Relaxed structures from a DFT study of interstitial Pd in GaAs (F-43m)

They can include metastable forms and reference structures, such as a clean host or a free molecule. Learned potentials proposed many of the starting structures, and made any amorphous part.

A periodic cell (As27Ga27Pd, charge +1, net moment 1 μB), relaxed in r2SCAN with forces of up to 0.15 eV/Å left:
55
Lattice="-8.502 0 8.502 0 8.502 8.502 -8.502 8.502 0" pbc="T T T"
Ga -0.102 0.111 0.028
Ga -5.686 5.662 0.053
Ga -2.804 0.111 2.731
Ga -0.091 2.794 2.744
Ga -5.675 8.471 2.842
Ga -2.841 5.647 2.853
As -4.25 4.219 4.261
As -7.083 7.056 4.259
As -9.916 9.901 4.261
Ga -5.648 0.037 5.684
Ga -5.671 5.634 5.67
Ga -11.289 5.661 5.655
Ga -8.5 8.471 5.667
Ga -2.853 8.459 5.661
Ga -11.343 11.309 5.672
Ga -5.686 11.269 5.655
Ga -8.563 14.154 5.724
As -7.08 4.219 7.091
As -4.256 7.045 7.086
As -9.902 7.062 7.1
As -12.728 9.878 7.116
As -7.094 9.879 7.095
As -9.921 12.686 7.116
Ga -8.488 5.647 8.5
Ga -11.314 8.465 8.529
Ga -5.68 8.459 8.488
Ga -14.17 11.311 8.5
Ga -8.488 11.292 8.531
Ga -11.34 14.148 8.501
As -9.966 4.253 9.877
As -12.743 7.062 9.943
As -7.077 7.05 9.919
As -15.582 9.9 9.925
As -9.896 9.871 9.948
As -4.296 9.944 9.862
As -12.727 12.689 9.922
As -7.093 12.722 9.943
As -9.926 15.564 9.912
Ga -14.114 14.161 11.278
Ga -8.502 14.16 11.341
Ga -8.481 8.451 11.363
Ga -11.314 11.293 11.355
Ga -5.678 11.321 11.353
As -12.749 9.879 12.748
As -15.64 12.596 12.706
As -9.9 12.722 12.749
As -12.597 15.615 12.692
As -9.923 7.05 12.768
As -7.08 9.888 12.764
Pd -14.613 14.591 13.731
Ga -8.491 11.322 14.166
As -9.981 9.945 15.545
As -12.824 12.795 15.522
As -15.653 15.611 15.745
Ga -11.401 11.381 16.944

A periodic cell (As27Ga27Pd, charge +3, net moment 1 μB), relaxed in r2SCAN with forces of up to 0.15 eV/Å left:
55
Lattice="-8.502 0 8.502 0 8.502 8.502 -8.502 8.502 0" pbc="T T T"
Ga -5.683 5.678 0.042
Ga -2.729 0.057 2.711
Ga -5.666 2.845 2.849
Ga -8.482 5.67 2.839
Ga -2.846 5.667 2.849
Ga -5.67 8.489 2.843
As -4.256 4.24 4.259
As -7.083 7.067 4.259
As -9.907 9.921 4.258
Ga -11.206 5.786 5.606
Ga -5.69 0.053 5.694
Ga -8.487 2.849 5.679
Ga -2.847 2.842 5.667
Ga -5.668 5.676 5.674
Ga -0.043 5.677 5.683
Ga -8.51 8.496 5.651
Ga -2.838 8.491 5.676
Ga -5.724 11.186 5.684
As -7.081 4.249 7.089
As -9.912 7.11 7.149
As -4.253 7.068 7.09
As -12.751 9.925 7.095
As -9.935 12.728 7.091
As -7.14 9.866 7.151
Ga -11.245 2.785 8.506
Ga -5.673 2.848 8.493
Ga -8.489 5.667 8.508
Ga -2.835 5.67 8.486
Ga -11.368 8.539 8.54
Ga -5.649 8.493 8.516
Ga -8.539 11.357 8.537
As -9.924 4.253 9.916
As -12.749 7.067 9.935
As -7.133 7.115 9.929
As -15.555 9.871 9.887
As -4.258 9.93 9.904
As -12.752 12.744 9.899
As -7.089 12.727 9.934
As -9.879 15.542 9.884
As -9.952 9.935 9.956
Ga -8.508 2.787 11.23
Ga -5.608 5.772 11.222
Ga -8.538 8.54 11.37
Ga -11.373 11.378 11.379
As -12.706 15.751 12.742
As -9.933 7.068 12.753
As -12.748 9.869 12.753
As -7.09 9.924 12.755
As -15.72 12.659 12.786
As -9.889 12.744 12.757
Pd -13.538 13.524 13.547
As -9.885 9.874 15.562
As -15.565 15.546 15.567
As -12.778 12.671 15.714
Ga -16.97 16.976 16.97

A periodic cell (As27Ga27Pd, charge +1, net moment 1 μB), relaxed in r2SCAN with forces of up to 0.23 eV/Å left:
55
Lattice="-8.502 0 8.502 0 8.502 8.502 -8.502 8.502 0" pbc="T T T"
Ga -2.833 0.05 2.794
Ga -5.65 2.866 2.792
Ga -2.86 5.67 2.858
Ga -5.707 8.482 2.852
Ga -8.515 11.329 2.852
As -4.274 4.247 4.264
As -7.124 7.069 4.269
As -9.94 9.925 4.26
Ga -2.857 2.841 5.676
Ga -5.681 5.688 5.675
Ga -0.016 5.67 5.664
Ga -14.182 8.499 5.683
Ga -8.528 8.518 5.673
Ga -2.851 8.493 5.664
Ga -5.705 11.326 5.66
Pd -9.548 4.585 6.708
As -7.027 4.227 7.093
As -9.957 7.149 7.102
As -4.262 7.087 7.089
As -12.775 9.911 7.089
As -7.114 9.926 7.085
As -9.939 12.755 7.083
Ga -11.287 2.916 8.436
Ga -2.854 5.669 8.501
Ga -11.404 8.514 8.548
Ga -0.014 8.493 8.499
Ga -5.647 8.557 8.481
Ga -14.189 11.309 8.54
Ga -8.533 11.342 8.502
Ga -5.709 14.169 8.509
Ga -8.473 5.757 8.618
As -12.791 7.059 9.939
As -7.033 7.137 9.938
As -15.615 9.894 9.936
As -9.945 9.912 9.919
As -4.214 9.977 9.866
As -12.769 12.739 9.915
As -7.12 12.749 9.92
As -9.941 15.586 9.909
As -9.909 4.271 9.969
Ga -5.681 5.652 11.331
Ga -8.539 8.501 11.325
Ga -11.397 11.307 11.334
Ga -8.53 14.186 11.328
As -7.034 9.869 12.681
As -9.952 12.73 12.676
As -12.788 15.636 12.687
As -9.932 7.078 12.752
As -12.789 9.891 12.762
As -15.602 12.752 12.751
Ga -8.434 11.219 14.074
Ga -11.466 14.25 14.123
As -9.913 9.883 15.562
As -12.82 12.771 15.559
As -15.603 15.578 15.582

A periodic cell (As27Ga27Pd, charge +2), relaxed in HSE06:
55
Lattice="-8.502 0 8.502 0 8.502 8.502 -8.502 8.502 0" pbc="T T T"
Ga -2.831 5.659 2.841
As -9.836 9.884 4.073
As -4.288 4.217 4.209
As -7.073 7.005 4.199
Ga -8.378 8.525 5.581
Ga -2.866 2.95 5.672
Ga -5.66 5.659 5.671
Ga -2.844 8.496 5.657
Pd -10.819 9.057 6.174
As -7.121 4.261 7.054
As -9.912 6.969 7.077
As -4.255 7.076 7.066
As -7.069 9.913 7.074
As -9.92 12.754 7.081
As -12.928 9.887 7.161
Ga -2.848 5.679 8.481
Ga -5.666 8.495 8.479
Ga -8.533 11.3 8.471
Ga -2.845 11.319 8.478
Ga -5.709 14.139 8.466
Ga -5.717 2.985 8.568
Ga -8.451 5.673 8.557
Ga -11.425 8.531 8.621
As -9.946 4.258 9.883
As -12.799 7.009 9.927
As -7.064 7.102 9.937
As -15.597 9.907 9.908
As -9.928 9.909 9.934
As -4.265 9.909 9.889
As -7.112 12.714 9.887
As -9.921 15.566 9.88
As -12.726 12.784 9.956
Ga -8.441 2.981 11.294
Ga -14.176 8.514 11.329
Ga -8.522 8.491 11.337
Ga -2.844 8.486 11.261
Ga -11.342 11.321 11.345
Ga -5.702 11.301 11.3
Ga -8.535 14.137 11.289
Ga -14.146 14.216 11.361
As -9.939 7.076 12.746
As -12.758 9.902 12.743
As -7.113 9.908 12.735
As -9.919 12.732 12.735
As -15.549 12.782 12.781
As -12.725 15.616 12.777
Ga -11.356 14.117 14.145
Ga -8.522 5.68 14.153
Ga -5.74 8.483 14.154
Ga -14.157 11.32 14.16
Ga -8.524 11.318 14.157
As -9.935 9.911 15.57
As -12.767 12.732 15.582
As -15.623 15.566 15.584
Ga -8.525 8.508 16.978

A periodic cell (As27Ga27Pd, charge +1, net moment 1 μB), relaxed in HSE06:
55
Lattice="-8.502 0 8.502 0 8.502 8.502 -8.502 8.502 0" pbc="T T T"
Ga -2.745 2.762 0.019
Ga -5.655 5.678 0.042
Ga -2.737 0.022 2.736
Ga -5.655 2.835 2.842
Ga -8.482 5.659 2.846
Ga -2.835 5.663 2.841
Ga -5.666 8.486 2.847
As -4.249 4.253 4.254
As -7.083 7.076 4.263
As -9.911 9.911 4.252
Ga -5.66 0.044 5.663
Ga -8.49 2.833 5.674
Ga -2.836 2.837 5.659
Ga -5.67 5.661 5.675
Ga -0.039 5.681 5.66
Ga -11.22 5.75 5.667
Ga -8.505 8.492 5.66
Ga -2.847 8.49 5.67
Ga -5.73 11.206 5.716
As -7.087 4.251 7.09
As -4.261 7.079 7.088
As -12.748 9.936 7.088
As -9.932 12.749 7.082
As -9.911 7.126 7.15
As -7.147 9.885 7.153
Ga -5.672 2.833 8.491
Ga -8.5 5.655 8.506
Ga -2.846 5.662 8.486
Ga -11.355 8.545 8.539
Ga -5.659 8.492 8.512
Ga -8.535 11.371 8.537
As -9.919 4.246 9.922
As -12.743 7.092 9.94
As -7.146 7.128 9.915
As -15.563 9.872 9.888
As -4.247 9.913 9.915
As -7.075 12.746 9.935
As -12.771 12.756 9.902
As -9.88 15.54 9.884
As -9.953 9.964 9.957
Ga -8.513 2.764 11.245
Ga -5.672 5.747 11.225
Ga -8.537 8.545 11.358
Ga -11.383 11.379 11.383
As -9.937 7.095 12.75
As -15.728 12.694 12.74
As -12.712 15.72 12.719
As -12.77 9.893 12.77
As -7.085 9.935 12.753
As -9.897 12.754 12.77
Pd -13.519 13.488 13.528
As -9.885 9.874 15.569
As -15.545 15.549 15.552
As -12.735 12.691 15.73
Ga -16.961 16.956 16.963

A periodic cell (As27Ga27Pd), relaxed in HSE06:
55
Lattice="-8.502 0 8.502 0 8.502 8.502 -8.502 8.502 0" pbc="T T T"
Ga -2.755 2.743 0.029
Ga -5.641 5.645 0.032
Ga -0.02 2.741 2.762
Ga -5.656 2.825 2.839
Ga -8.486 5.653 2.849
Ga -2.83 5.658 2.835
Ga -5.657 8.491 2.847
As -9.919 9.899 4.247
As -4.251 4.252 4.256
As -7.083 7.086 4.261
Ga -5.648 0.022 5.649
Ga -0.03 5.652 5.646
Ga -8.497 2.838 5.669
Ga -2.834 2.827 5.66
Ga -11.249 5.723 5.731
Ga -5.672 5.666 5.676
Ga -8.498 8.505 5.669
Ga -2.845 8.495 5.663
Ga -5.725 11.262 5.723
As -7.091 4.257 7.095
As -9.9 7.142 7.142
As -4.258 7.089 7.088
As -12.754 9.933 7.087
As -7.136 9.917 7.138
As -9.933 12.75 7.084
Ga -5.666 2.838 8.498
Ga -8.511 5.662 8.512
Ga -2.847 5.658 8.49
Ga -11.352 8.541 8.538
Ga -5.667 8.51 8.502
Ga -8.542 11.359 8.543
As -9.913 4.235 9.924
As -12.745 7.087 9.934
As -7.142 7.145 9.9
As -15.563 9.872 9.883
As -4.24 9.899 9.927
As -7.079 12.745 9.937
As -12.782 12.78 9.907
As -9.868 15.544 9.874
As -9.972 9.976 9.972
Ga -5.731 5.726 11.248
Ga -11.251 16.994 11.256
Ga -8.539 8.542 11.352
Ga -11.4 11.399 11.399
As -15.726 12.723 12.678
As -12.71 15.712 12.703
As -9.932 7.092 12.752
As -12.783 9.911 12.786
As -7.085 9.933 12.758
As -9.905 12.778 12.785
Pd -13.498 13.492 13.503
As -15.528 15.523 15.535
As -9.877 9.871 15.572
As -12.678 12.711 15.731
Ga -16.94 16.937 16.946

A periodic cell (As27Ga27Pd, charge +4), relaxed in HSE06:
55
Lattice="-8.502 0 8.502 0 8.502 8.502 -8.502 8.502 0" pbc="T T T"
Ga -5.625 5.628 0.098
Ga -0.117 2.783 2.707
Ga -5.667 2.84 2.848
Ga -2.857 5.639 2.852
Ga -8.483 5.658 2.859
Ga -5.671 8.467 2.86
As -4.262 4.229 4.259
As -7.079 7.057 4.259
As -9.918 9.887 4.287
Ga -5.66 0.136 5.644
Ga -2.858 2.833 5.649
Ga -0.156 5.635 5.639
Ga -8.497 2.843 5.676
Ga -11.243 5.637 5.714
Ga -5.675 5.649 5.665
Ga -8.481 8.467 5.67
Ga -2.859 8.461 5.675
Ga -5.636 11.226 5.709
As -7.081 4.233 7.077
As -4.266 7.047 7.075
As -9.89 7.077 7.109
As -12.713 9.891 7.14
As -7.098 9.865 7.104
As -9.919 12.69 7.133
Ga -5.696 2.838 8.488
Ga -8.494 5.639 8.487
Ga -2.862 5.672 8.485
Ga -11.307 8.469 8.537
Ga -5.667 8.462 8.485
Ga -0.121 8.593 8.526
Ga -8.472 11.302 8.53
Ga -2.869 11.342 8.472
As -9.969 4.258 9.875
As -12.732 7.074 9.947
As -7.12 7.079 9.892
As -15.555 9.877 9.918
As -9.909 9.897 9.935
As -4.303 9.929 9.877
As -12.721 12.695 9.929
As -7.094 12.723 9.942
As -9.918 15.522 9.917
Ga -5.686 5.664 11.191
Ga -2.8 8.598 11.202
Ga -8.501 8.484 11.345
Ga -11.319 11.307 11.371
As -9.948 7.074 12.723
As -12.738 9.867 12.744
As -7.111 9.922 12.732
As -9.901 12.725 12.745
As -15.59 12.562 12.776
As -12.604 15.57 12.773
Pd -14.649 14.623 13.709
As -9.962 9.925 15.535
As -12.786 12.76 15.549
As -15.582 15.549 15.745

A periodic cell (As27Ga27Pd, charge +3, net moment 1 μB), relaxed in HSE06:
55
Lattice="-8.502 0 8.502 0 8.502 8.502 -8.502 8.502 0" pbc="T T T"
Ga -0.109 0.109 0.035
Ga -5.646 5.635 0.084
Ga -2.796 0.111 2.722
Ga -0.097 2.8 2.734
Ga -5.668 2.834 2.846
Ga -2.854 5.642 2.848
Ga -8.486 5.657 2.856
Ga -5.672 8.468 2.854
As -4.26 4.226 4.258
As -7.08 7.058 4.26
As -9.914 9.895 4.278
Ga -5.664 0.114 5.658
Ga -8.496 2.835 5.674
Ga -2.855 2.825 5.653
Ga -11.257 5.638 5.696
Ga -5.674 5.644 5.666
Ga -0.137 5.661 5.686
Ga -8.487 8.468 5.668
Ga -2.859 8.463 5.67
Ga -5.646 11.241 5.697
As -7.082 4.228 7.08
As -4.263 7.047 7.077
As -9.896 7.07 7.104
As -12.722 9.881 7.126
As -7.098 9.87 7.099
As -9.926 12.678 7.125
Ga -5.688 2.828 8.487
Ga -8.493 5.641 8.489
Ga -2.854 5.665 8.488
Ga -11.311 8.464 8.532
Ga -5.67 8.463 8.483
Ga -8.476 11.298 8.53
As -9.962 4.255 9.881
As -12.74 7.07 9.944
As -7.106 7.07 9.896
As -15.564 9.891 9.926
As -9.908 9.887 9.936
As -4.298 9.928 9.876
As -12.721 12.681 9.919
As -7.095 12.721 9.944
As -9.922 15.532 9.917
Ga -5.646 5.675 11.206
Ga -8.497 8.473 11.347
Ga -11.314 11.301 11.367
As -9.946 7.068 12.735
As -12.743 9.872 12.745
As -7.104 9.911 12.739
As -9.899 12.722 12.748
As -12.601 15.566 12.732
As -15.597 12.577 12.757
Pd -14.648 14.623 13.702
As -9.967 9.927 15.542
As -12.792 12.764 15.55
As -15.618 15.556 15.745
Ga -11.373 11.352 16.971

A periodic cell (As27Ga27Pd, charge +2, net moment 2 μB), relaxed in HSE06 with forces of up to 0.14 eV/Å left:
55
Lattice="-8.502 0 8.502 0 8.502 8.502 -8.502 8.502 0" pbc="T T T"
Ga -0.109 0.099 0.038
Ga -5.64 5.661 0.087
Ga -2.801 0.099 2.729
Ga -0.104 2.786 2.731
Ga -5.662 2.841 2.861
Ga -8.481 5.663 2.86
Ga -2.837 5.655 2.861
Ga -5.664 8.482 2.861
As -4.244 4.24 4.27
As -7.073 7.072 4.267
As -9.916 9.9 4.278
Ga -5.645 0.102 5.692
Ga -8.48 2.841 5.68
Ga -0.095 5.647 5.679
Ga -11.254 5.659 5.702
Ga -5.664 5.652 5.676
Ga -8.479 8.482 5.678
Ga -2.843 8.471 5.678
Ga -11.335 11.336 5.67
Ga -5.652 11.255 5.689
As -7.069 4.24 7.096
As -9.883 7.086 7.116
As -4.251 7.061 7.09
As -12.701 9.909 7.142
As -7.084 9.888 7.111
As -9.906 12.708 7.133
Ga -8.48 5.653 8.504
Ga -2.839 5.669 8.501
Ga -11.296 8.479 8.546
Ga -5.663 8.471 8.498
Ga -14.171 11.336 8.508
Ga -8.469 11.31 8.54
As -9.957 4.268 9.886
As -7.087 7.077 9.919
As -15.565 9.899 9.925
As -4.29 9.948 9.885
As -12.709 12.709 9.936
As -7.078 12.74 9.949
As -9.915 15.555 9.928
As -12.727 7.087 9.958
As -9.89 9.901 9.953
Ga -5.66 5.649 11.245
Ga -8.479 8.479 11.364
Ga -11.303 11.31 11.374
As -15.612 12.58 12.737
As -9.923 7.077 12.755
As -12.731 9.888 12.758
As -7.082 9.917 12.761
As -9.893 12.74 12.764
As -12.596 15.608 12.752
Pd -14.597 14.59 13.748
As -12.794 12.787 15.55
As -9.957 9.948 15.551
As -15.596 15.607 15.748
Ga -11.374 11.365 16.972

A periodic cell (As27Ga27Pd, charge +2), relaxed in HSE06 with forces of up to 0.16 eV/Å left:
55
Lattice="-8.502 0 8.502 0 8.502 8.502 -8.502 8.502 0" pbc="T T T"
Ga -5.664 5.654 0.074
Ga -2.779 0.147 2.755
Ga -0.055 2.828 2.777
Ga -5.659 2.84 2.856
Ga -8.479 5.661 2.861
Ga -2.837 5.659 2.856
Ga -5.661 8.482 2.86
As -4.247 4.234 4.268
As -7.073 7.069 4.268
As -9.893 9.917 4.28
Ga -5.654 0.082 5.673
Ga -8.485 2.841 5.682
Ga -11.268 5.654 5.679
Ga -5.664 5.652 5.676
Ga -8.481 8.482 5.68
Ga -2.845 8.476 5.679
Ga -11.346 11.325 5.669
Ga -5.651 11.269 5.691
Ga -0.107 5.702 5.758
As -7.071 4.234 7.094
As -9.892 7.074 7.104
As -4.252 7.058 7.09
As -12.729 9.873 7.117
As -7.084 9.888 7.111
As -9.928 12.674 7.13
Ga -8.484 5.657 8.504
Ga -2.836 5.673 8.503
Ga -11.306 8.47 8.536
Ga -5.662 8.477 8.496
Ga -14.171 11.326 8.497
Ga -8.474 11.304 8.544
Ga -8.579 0.144 8.555
As -9.941 4.261 9.902
As -7.079 7.072 9.912
As -15.563 9.915 9.949
As -9.896 9.882 9.949
As -4.281 9.944 9.883
As -12.715 12.679 9.917
As -9.91 15.552 9.931
As -12.74 7.074 9.951
As -7.084 12.727 9.954
Ga -5.575 5.711 11.235
Ga -8.478 8.471 11.363
Ga -11.3 11.306 11.369
As -12.585 15.565 12.68
As -9.931 7.074 12.762
As -12.732 9.889 12.758
As -7.081 9.909 12.761
As -15.601 12.618 12.752
As -9.889 12.728 12.759
Pd -14.627 14.617 13.72
As -9.958 9.944 15.56
As -12.787 12.775 15.56
As -15.67 15.559 15.76
Ga -11.364 11.378 16.979

A periodic cell (As27Ga27Pd, charge +2), relaxed in DD-RSH-CAM:
55
Lattice="-8.502 0 8.502 0 8.502 8.502 -8.502 8.502 0" pbc="T T T"
Ga -2.832 5.657 2.841
As -9.839 9.896 4.079
As -4.291 4.216 4.207
As -7.073 7.004 4.198
Ga -8.386 8.521 5.581
Ga -2.869 2.943 5.667
Ga -5.66 5.658 5.669
Ga -2.845 8.496 5.657
Pd -10.822 9.053 6.172
As -7.121 4.26 7.054
As -9.905 6.971 7.085
As -4.256 7.075 7.065
As -7.073 9.91 7.072
As -9.923 12.749 7.078
As -12.923 9.898 7.16
Ga -2.847 5.678 8.48
Ga -5.667 8.495 8.479
Ga -8.533 11.299 8.47
Ga -2.845 11.32 8.478
Ga -5.71 14.139 8.466
Ga -5.716 2.984 8.567
Ga -8.45 5.673 8.558
Ga -11.424 8.525 8.613
As -9.946 4.258 9.883
As -12.8 7.007 9.927
As -7.061 7.102 9.939
As -15.596 9.909 9.909
As -9.929 9.906 9.93
As -4.265 9.909 9.888
As -7.114 12.713 9.885
As -9.921 15.568 9.88
As -12.725 12.784 9.958
Ga -8.442 2.982 11.295
Ga -14.177 8.512 11.328
Ga -8.522 8.491 11.336
Ga -2.842 8.491 11.265
Ga -11.34 11.319 11.344
Ga -5.703 11.3 11.298
Ga -8.535 14.138 11.289
Ga -14.142 14.218 11.364
As -9.939 7.075 12.746
As -12.759 9.901 12.742
As -7.113 9.908 12.735
As -9.92 12.732 12.736
As -15.547 12.783 12.782
As -12.721 15.618 12.78
Ga -11.35 14.122 14.15
Ga -8.523 5.679 14.154
Ga -5.737 8.487 14.156
Ga -14.157 11.319 14.162
Ga -8.524 11.319 14.157
As -9.935 9.911 15.569
As -12.766 12.733 15.581
As -15.624 15.567 15.583
Ga -8.524 8.511 16.979

A periodic cell (As27Ga27Pd, charge +1, net moment 1 μB), relaxed in DD-RSH-CAM:
55
Lattice="-8.502 0 8.502 0 8.502 8.502 -8.502 8.502 0" pbc="T T T"
Ga -2.745 2.761 0.019
Ga -5.649 5.675 0.036
Ga -2.738 0.021 2.738
Ga -5.654 2.835 2.841
Ga -8.483 5.657 2.847
Ga -2.834 5.663 2.841
Ga -5.665 8.487 2.849
As -4.249 4.253 4.254
As -7.084 7.076 4.263
As -9.911 9.91 4.252
Ga -5.657 0.04 5.66
Ga -8.491 2.833 5.674
Ga -2.835 2.837 5.658
Ga -5.67 5.661 5.675
Ga -0.034 5.677 5.654
Ga -11.225 5.751 5.675
Ga -8.505 8.492 5.661
Ga -2.848 8.492 5.67
Ga -5.732 11.214 5.72
As -7.088 4.251 7.09
As -4.261 7.079 7.088
As -12.749 9.935 7.087
As -9.93 12.75 7.08
As -9.91 7.128 7.153
As -7.149 9.884 7.155
Ga -5.672 2.833 8.492
Ga -8.501 5.654 8.507
Ga -2.846 5.66 8.487
Ga -11.355 8.547 8.54
Ga -5.659 8.493 8.512
Ga -8.535 11.372 8.537
As -9.92 4.245 9.923
As -12.743 7.092 9.939
As -7.15 7.131 9.913
As -15.564 9.869 9.887
As -4.246 9.912 9.916
As -7.074 12.747 9.933
As -12.775 12.758 9.906
As -9.879 15.538 9.884
As -9.956 9.968 9.959
Ga -8.513 2.763 11.245
Ga -5.679 5.748 11.23
Ga -8.538 8.547 11.358
Ga -11.385 11.382 11.385
As -15.722 12.692 12.73
As -12.709 15.713 12.715
As -9.936 7.095 12.75
As -12.773 9.898 12.774
As -7.084 9.935 12.753
As -9.901 12.756 12.775
Pd -13.521 13.491 13.529
As -15.542 15.545 15.549
As -9.884 9.872 15.569
As -12.725 12.689 15.725
Ga -16.959 16.952 16.96

A periodic cell (As27Ga27Pd), relaxed in DD-RSH-CAM:
55
Lattice="-8.502 0 8.502 0 8.502 8.502 -8.502 8.502 0" pbc="T T T"
Ga -2.755 2.743 0.029
Ga -5.641 5.645 0.032
Ga -0.02 2.741 2.762
Ga -5.656 2.825 2.839
Ga -8.486 5.653 2.849
Ga -2.83 5.658 2.835
Ga -5.657 8.491 2.847
As -9.919 9.899 4.247
As -4.251 4.252 4.256
As -7.083 7.086 4.261
Ga -5.648 0.022 5.649
Ga -0.03 5.652 5.646
Ga -8.497 2.838 5.669
Ga -2.834 2.827 5.66
Ga -11.249 5.723 5.731
Ga -5.672 5.666 5.676
Ga -8.498 8.505 5.669
Ga -2.845 8.495 5.663
Ga -5.725 11.262 5.723
As -7.091 4.257 7.095
As -9.9 7.142 7.142
As -4.258 7.089 7.088
As -12.754 9.933 7.087
As -7.136 9.917 7.138
As -9.933 12.75 7.084
Ga -5.666 2.838 8.498
Ga -8.511 5.662 8.512
Ga -2.847 5.658 8.49
Ga -11.352 8.541 8.538
Ga -5.667 8.51 8.502
Ga -8.542 11.359 8.543
As -9.913 4.235 9.924
As -12.745 7.087 9.934
As -7.142 7.145 9.9
As -15.563 9.872 9.883
As -4.24 9.899 9.927
As -7.079 12.745 9.937
As -12.782 12.78 9.907
As -9.868 15.544 9.874
As -9.972 9.976 9.972
Ga -5.731 5.726 11.248
Ga -11.251 16.994 11.256
Ga -8.539 8.542 11.352
Ga -11.4 11.399 11.399
As -15.726 12.723 12.678
As -12.71 15.712 12.703
As -9.932 7.092 12.752
As -12.783 9.911 12.786
As -7.085 9.933 12.758
As -9.905 12.778 12.785
Pd -13.498 13.492 13.503
As -15.528 15.523 15.535
As -9.877 9.871 15.572
As -12.678 12.711 15.731
Ga -16.94 16.937 16.946

A periodic cell (As27Ga27Pd, charge +4), relaxed in DD-RSH-CAM:
55
Lattice="-8.502 0 8.502 0 8.502 8.502 -8.502 8.502 0" pbc="T T T"
Ga -5.629 5.632 0.093
Ga -0.114 2.785 2.708
Ga -5.668 2.839 2.849
Ga -2.855 5.64 2.853
Ga -8.484 5.658 2.858
Ga -5.671 8.467 2.859
As -4.262 4.229 4.26
As -7.079 7.056 4.258
As -9.919 9.887 4.287
Ga -5.658 0.127 5.647
Ga -0.148 5.632 5.642
Ga -8.496 2.842 5.676
Ga -2.858 2.832 5.652
Ga -11.247 5.641 5.71
Ga -5.675 5.649 5.666
Ga -8.481 8.468 5.669
Ga -2.858 8.46 5.674
Ga -5.639 11.231 5.705
As -7.08 4.233 7.078
As -4.265 7.047 7.075
As -9.89 7.077 7.108
As -12.713 9.89 7.141
As -7.097 9.866 7.104
As -9.918 12.69 7.135
Ga -5.695 2.838 8.489
Ga -8.493 5.64 8.489
Ga -2.862 5.669 8.485
Ga -11.306 8.469 8.537
Ga -5.668 8.461 8.486
Ga -0.12 8.591 8.523
Ga -8.472 11.302 8.53
As -9.97 4.257 9.874
As -12.732 7.073 9.947
As -7.118 7.077 9.897
As -15.555 9.877 9.917
As -9.909 9.897 9.935
As -4.304 9.93 9.876
As -12.72 12.694 9.931
As -7.093 12.723 9.941
As -9.918 15.522 9.917
Ga -5.683 5.662 11.198
Ga -2.802 8.596 11.203
Ga -8.5 8.484 11.347
Ga -11.319 11.307 11.371
As -9.944 7.072 12.725
As -12.738 9.867 12.744
As -7.108 9.919 12.736
As -9.901 12.726 12.746
As -15.595 12.567 12.769
As -12.607 15.575 12.765
Pd -14.645 14.62 13.712
As -9.963 9.927 15.534
As -12.788 12.763 15.546
As -15.589 15.555 15.743
Ga -11.374 11.345 16.971

A periodic cell (As27Ga27Pd, charge +3, net moment 1 μB), relaxed in DD-RSH-CAM:
55
Lattice="-8.502 0 8.502 0 8.502 8.502 -8.502 8.502 0" pbc="T T T"
Ga -0.108 0.107 0.033
Ga -5.648 5.639 0.08
Ga -2.798 0.108 2.723
Ga -0.097 2.801 2.734
Ga -5.669 2.832 2.847
Ga -2.853 5.642 2.849
Ga -8.487 5.658 2.854
Ga -5.672 8.469 2.854
As -4.26 4.225 4.259
As -7.08 7.057 4.26
As -9.914 9.895 4.277
Ga -5.661 0.107 5.663
Ga -8.495 2.834 5.673
Ga -2.854 2.824 5.655
Ga -11.261 5.642 5.693
Ga -5.674 5.644 5.666
Ga -0.129 5.657 5.687
Ga -8.488 8.469 5.668
Ga -2.857 8.461 5.668
Ga -5.65 11.246 5.692
As -7.081 4.227 7.08
As -4.263 7.046 7.078
As -9.896 7.07 7.103
As -12.721 9.881 7.128
As -7.097 9.87 7.099
As -9.926 12.678 7.126
Ga -5.687 2.827 8.489
Ga -8.493 5.642 8.49
Ga -2.853 5.663 8.489
Ga -11.31 8.464 8.533
Ga -5.672 8.462 8.484
Ga -8.476 11.299 8.531
As -9.964 4.255 9.879
As -12.74 7.069 9.944
As -7.105 7.067 9.901
As -15.565 9.89 9.926
As -9.907 9.887 9.937
As -4.299 9.929 9.874
As -12.721 12.681 9.92
As -7.094 12.722 9.944
As -9.922 15.533 9.916
Ga -5.645 5.671 11.213
Ga -8.496 8.472 11.348
Ga -11.314 11.301 11.367
As -9.941 7.065 12.737
As -12.744 9.872 12.745
As -7.101 9.906 12.742
As -15.603 12.581 12.749
As -9.899 12.723 12.748
As -12.605 15.573 12.729
Pd -14.644 14.619 13.706
As -9.968 9.928 15.541
As -12.794 12.766 15.548
As -15.62 15.564 15.741
Ga -11.377 11.354 16.968

A periodic cell (As27Ga27Pd, charge +2, net moment 2 μB), relaxed in DD-RSH-CAM:
55
Lattice="-8.502 0 8.502 0 8.502 8.502 -8.502 8.502 0" pbc="T T T"
Ga -0.109 0.097 0.035
Ga -5.642 5.664 0.083
Ga -2.803 0.097 2.729
Ga -0.104 2.787 2.731
Ga -5.663 2.84 2.862
Ga -8.481 5.664 2.859
Ga -2.836 5.655 2.862
Ga -5.664 8.483 2.86
As -4.244 4.24 4.271
As -7.073 7.072 4.268
As -9.916 9.9 4.277
Ga -5.641 0.097 5.695
Ga -8.48 2.84 5.679
Ga -0.089 5.644 5.681
Ga -11.257 5.662 5.7
Ga -5.664 5.652 5.676
Ga -8.48 8.483 5.677
Ga -2.842 8.47 5.677
Ga -11.334 11.336 5.671
Ga -5.655 11.259 5.686
As -7.069 4.239 7.097
As -9.883 7.085 7.116
As -4.251 7.06 7.09
As -12.699 9.909 7.144
As -7.083 9.889 7.11
As -9.906 12.708 7.135
Ga -8.479 5.653 8.505
Ga -2.839 5.668 8.502
Ga -11.295 8.478 8.546
Ga -5.664 8.47 8.499
Ga -14.17 11.336 8.509
Ga -8.468 11.31 8.54
As -9.959 4.268 9.884
As -7.085 7.075 9.923
As -15.566 9.898 9.924
As -4.291 9.949 9.883
As -12.708 12.708 9.936
As -7.077 12.74 9.949
As -9.915 15.554 9.928
As -12.726 7.087 9.958
As -9.889 9.901 9.954
Ga -5.657 5.646 11.251
Ga -8.478 8.479 11.365
Ga -11.303 11.31 11.375
As -15.617 12.586 12.732
As -12.6 15.613 12.747
As -9.919 7.075 12.757
As -12.732 9.888 12.758
As -7.079 9.914 12.764
As -9.893 12.741 12.764
Pd -14.593 14.586 13.752
As -12.795 12.789 15.548
As -9.959 9.949 15.55
As -15.6 15.612 15.744
Ga -11.377 11.367 16.969
